Computed values

r2SCAN meta-GGA gives α-iron a volume of 11.8 Å³/atom. When it is measured, the volume is 11.76 Å³/atom (298 K, diffraction).
r²SCAN+rVV10 predicts that Tl₂Hg₃Te₄ (space group No. 15) has a volume of 32.2 Å³/atom. As measured, it has a volume of 31.42 Å³/atom (293 K, diffraction).
r2SCAN meta-GGA gives Bi₁₆CrSn₁₅O₅₆ (space group No. 2) a volume of 13.7 Å³/atom.
r2SCAN meta-GGA gives Nd₃IO₇ (space group No. 20) a volume of 15.5 Å³/atom.
r²SCAN+rVV10 predicts that Al₄Sb₃As (space group No. 121) has a volume of 27.4 Å³/atom.
HSE06+D3 gives molybdenum diselenide (space group No. 194) a volume of 18.8 Å³/atom.
HSE06 hybrid DFT gives MgGeTeO₆ (space group No. 149) a volume of 10.8 Å³/atom.
DFT (PBEsol) predicts that Cu₈Sn (space group No. 139) has a volume of 12.4 Å³/atom.
r2SCAN meta-GGA gives LaAu (space group No. 62) a volume of 27.6 Å³/atom.
r²SCAN+D4 gives Nd₃N₂SeBr (space group No. 62) a volume of 24.5 Å³/atom.
r2SCAN meta-GGA gives TiNb₅C₄ (space group No. 12) a volume of 12.9 Å³/atom.
r2SCAN meta-GGA predicts that L12 Fe₃Ge has a volume of 12.3 Å³/atom. In experiments on Fe3Ge (P63/mmc), the volume is 12.21 Å³/atom (diffraction).
r²SCAN+rVV10 predicts that barium metasilicate (space group No. 14) has a volume of 15.2 Å³/atom.
r2SCAN meta-GGA predicts that Fe₁₃Ir₃ (space group No. 123) has a volume of 12.5 Å³/atom.
r2SCAN meta-GGA gives Tb₂TeS (space group No. 160) a volume of 25.1 Å³/atom.
r²SCAN+rVV10 predicts that Bi₃Te₄ (space group No. 166) has a volume of 34.5 Å³/atom.